NbIr2Co (Ama2) was studied in r²SCAN, where its volume equals 14.0 Å³ per atom. Cd5Zn2Se2Te5 (R3m) was studied in SevenNet-0 (machine-learned potential), where its volume equals 32.5 Å³ per atom. Within GGA-PBEsol, AlBNSb (#156) is found to have a volume of 14.7 Å³ per atom. Within SevenNet-l3i5 (machine-learned potential), Co₃Ni₅Sn₄ intermetallic (#156) is found to have a volume of 13.9 Å³ per atom. In2Al4As5Sb (P3m1) was studied in GGA-PBEsol, where its volume equals 25.6 Å³ per atom. LaPtIn4Ga2 (P4/mmm) (-1.5% biaxial strain in the (001) plane) was studied in PET-OMat-S (machine-learned potential), where its volume equals 23.2 Å³ per atom. Within HSE, Fe₂Pt₃Co₂ intermetallic (#12) (remark: doubtful: the cell isn't fully relaxed) is found to have a volume of 14.0 Å³ per atom. AuInGeSe₂S₂ (#5) (+0.8% [100] uniaxial strain) was studied in PET-OMat-S (machine-learned potential), where its volume equals 25.7 Å³ per atom. Within LAK, barium aluminum zirconium oxide (BaAl₂ZrO₆) (#123) (20 GPa) is found to have a volume of 9.9 Å³ per atom. Al5S6 (C2/m) was studied in GGA-PBEsol, where its volume equals 17.1 Å³ per atom. Ni2P (I4/mcm) was studied in SevenNet-0 (machine-learned potential) (remark: doubtful), where its volume equals 12.0 Å³ per atom. Experiment gives Ni2P (P-62m) a volume of 11.17 Å³/atom (diffraction). Cd₃Hg₂S₃Te₂ (#119) (-1.2% [001] uniaxial strain) was studied in SOGGA11, where its volume equals 32.1 Å³ per atom. Within GGA-PBEsol, PtPd2Ni6 (C2/m) is found to have a volume of 12.0 Å³ per atom. PbHg₅S₂Te₄ (#156) was studied in GGA-PBEsol, where its volume equals 32.9 Å³ per atom. Within r²SCAN, cesium tantalum iodide (CsTaI₆) (#12) is found to have a volume of 49.0 Å³ per atom. Within MACE-MPA-0 (machine-learned potential), silver beryllium fluoride (Ag₃Be₂F₇) (#139) (16 GPa) is found to have a volume of 9.7 Å³ per atom. Within rev-vdW-DF2, Na2La2SbCl5 (I4/mmm) (at 0.5 GPa) is found to have a volume of 33.1 Å³ per atom. Within HSE06+D3, carbon dioxide-III (remark: doubtful: two programs disagree under rVV10) is found to have a volume of 15.2 Å³ per atom. When CO2 (Pa-3) is measured, the volume is 14.82 Å³/atom (150 K, diffraction). Within r²SCAN, EuCa₆ intermetallic (#148) is found to have a volume of 43.3 Å³ per atom. Within PET-MAD-S 1.6 (machine-learned potential), Y6As2SbBi3 (C2/m) (-4.5% uniaxial strain along [100]) is found to have a volume of 27.9 Å³ per atom. Within r²SCAN+SOC, SnPb₂TeO₄Br₂ (#38) (-1.2% biaxial strain parallel to (100)) is found to have a volume of 20.0 Å³ per atom. Co₇Cu intermetallic (#225) was studied in GGA-PBEsol, where its volume equals 10.5 Å³ per atom. Within r²SCAN, indium nickel aluminum germanide (In₃NiAl₃Ge₂) (#189) is found to have a volume of 18.7 Å³ per atom. Within GGA-PBEsol, Cs₂CuAuCl₂Br₄ (#139) (-1% [100] uniaxial strain) is found to have a volume of 30.1 Å³ per atom. hafnium molybdenum nitride (HfMoN₂) (#187) (12 GPa) was studied in GGA-PBEsol, where its volume equals 10.4 Å³ per atom. Within r²SCAN, Ba2Mg6Si2Ge (Imm2) is found to have a volume of 26.0 Å³ per atom. CsCdCoH6 (P312) was studied in AM05, where its volume equals 13.5 Å³ per atom. Ga₄Sb₃N (#221) was studied in r²SCAN, where its volume equals 20.9 Å³ per atom. Within HSE, Ge3SnSe2Te2 (P4mm) (-1.6% uniaxial strain along [110]) is found to have a volume of 25.8 Å³ per atom. Within GGA-PBEsol, NiAgPt₅ intermetallic (#160) is found to have a volume of 14.7 Å³ per atom. Within r²SCAN, gold silver indium antimonide (Au₃AgIn₃Sb₂) (#21) is found to have a volume of 24.0 Å³ per atom. Pd₃Al intermetallic (#225) was studied in MEAM (force field), where its volume equals 13.7 Å³ per atom.